Computed values

G0W0+BSE predicts that RbMgAgTe2 in I-4m2 (+0.5% uniaxial strain along [001]) has a BSE refractive index at 589 nm of 2.664.

DD-r2SCANH+SOC predicts that In4O4I3Br in Cm has a calculated band-gap energy of 2.4 eV.

HSE predicts that tetragonal RuSn₂ in I4/mcm has an average volume per atom of 19 Å^3/atom. Experiment gives it a volume of 19.37 Å³/atom (diffraction).

GGA-PBEsol gives LiCaP in P-6m2 (on the lattice of LiSrP) a calculated band-gap energy of 0.4 eV.